Simulation summary

GGA-PBE run on Cu3Ni2 (C2/m, monoclinic), (001) slab, thickness t = 4.0 Å finished: avg. NN distance rNN = 2.444 Å, film thickness measured between the outermost atomic centers = 2.893 Å, minimum nearest-neighbour distance = 2.438 Å
DFT-LDA run on Ag (Fm-3m), (110) surface, 17.6 Å film finished: work function Φ = 4.60 eV; vs measured: work function = 4.5 eV (single crystal, (110) face)
GGA-PBEsol run on ordered Ga0.6Al0.4As (R3m, rhombohedral) finished: formation energy from the elements = -0.36 eV/atom
MACE-MPA-0+D3(BJ) (machine-learned potential) run on ordered Ga0.5Al0.5Sb (P-4m2, tetragonal), Pb_Ga defect, 1 out of 8 finished: substitutional energy = 0.91 eV
GGA-PBEsol run on delafossite CuInO2 (R-3m), (10-10) surface, 5.7 Å film finished: work function Φ = 5.58 eV
GGA-PBE run on Ge2N4Si (P21/m, monoclinic), (010) slab, thickness t = 7.6 Å (remark: doubtful: it includes the strain energy of another functional's geometry) finished: surface formation energy = 2.16 J/m²
MACE-MPA-0 (machine-learned potential) run on C2MoSi (P63mc, hexagonal), neutral V_Si defect, 32-atom simulation cell, with respect to the elemental phases finished: formation energy E_f = 4.67 eV
MACE-MPA-0 (machine-learned potential) run on ordered In0.6Ga0.4P0.6As0.4 (R3m, rhombohedral) finished: Hill-averaged shear modulus GH = 28.26 GPa, Hill Young's modulus EH = 74.05 GPa, C11 = 110.7 GPa, C12 = 45.82 GPa, C13 = 37.23 GPa, C33 = 122.8 GPa
GGA-PBEsol run on In2Ga3As5 (Cm), Cd substituting for In (site 1 of 2), 1 in 6 finished: substitutional energy = 0.66 eV
GGA-PBEsol run on ordered Sc0.6Al0.4N (C2/m, monoclinic) finished: formation energy from the elements = -1.72 eV/atom
MACE-MPA-0 (machine-learned potential) run on O8SiTiZr2 (I-4m2, tetragonal) finished: C44 = 53.68 GPa, Poisson's ratio (Hill) = 0.337, longitudinal sound velocity vl (polycrystalline) = 8.082 km/s, isotropic aggregate VS = 4.012 km/s, Debye temperature from elastic constants = 584.4 K
GGA-PBE run on PtS2 (P-3m1), sheet, 2 layers (remark: doubtful: it includes the strain energy of another functional's geometry) finished: cleavage energy = -0.22 J/m²
r2SCAN meta-GGA run on PbSi5C6 (P3m1), neutral Cu interstitial, 36-atom cell finished: calculated energy separation between the highest filled and lowest empty states = 0.000 eV
PW91 run on HgPdPtTe3 (C2/m, monoclinic) finished: formation energy from the elements = -0.27 eV/atom
GGA-PBEsol run on ordered Mg0.4Zn0.6O (Imm2, orthorhombic), neutral V_Zn defect (site 1 of 2), 30-atom supercell finished: total magnetization of the cell = 2 Bohr magnetons, largest local magnetic moment (spin contribution) = 0.278 Bohr magnetons
GGA-PBEsol run on Mg2NiSn2Zn (R3m, rhombohedral), (11-20) slab, thickness t = 8.7 Å finished: surface formation energy = 0.99 J/m²
HSE03 run on O6SnSr2Ti (I4/m, tetragonal), neutral V_O defect (4-fold site), 30-atom supercell finished: calculated largest gap near EF = 2.475 eV, calculated energy separation between the highest filled and lowest empty states = 2.475 eV
SCAN run on AlB2Fe2 MAB phase finished: net spin moment = 0.58 μB per atom; vs measured: saturation moment per atom = 0.5 μB (orthorhombic AlFe2B2 type, powder, SQUID magnetometry)
PBE+D3(BJ) run on GaS (gallium(II) sulfide) (R-3m, rhombohedral) finished: formation energy from the elements = -0.72 eV/atom; vs measured: GaS (P63/mmc): formation enthalpy = -50 kcal/mol (298 K)
r2SCAN meta-GGA run on MoReS4Se4W2, nanosheet (remark: doubtful) finished: DOS within ~0.4 eV of EF = 0.260 states/eV per atom, spin polarization around the Fermi energy = 42.25 %
rev-vdW-DF2 run on 3R-CNb2S2 finished: V/N = 15.8 Å^3/atom; vs measured: volume = 15.76 Å³/atom (diffraction)
HSE06@PBE run on HfPt2SSe5 (Cm, monoclinic) finished: calculated smallest direct gap = 1.240 eV
MACE-MPA-0 (machine-learned potential) run on B19 PtTi finished: formation energy from the elements = -0.93 eV/atom
PBEsol+D3(BJ) run on GeSSe5Sn2 (Cm, monoclinic), nanosheet, 1 ML finished: calculated smallest direct gap = 0.543 eV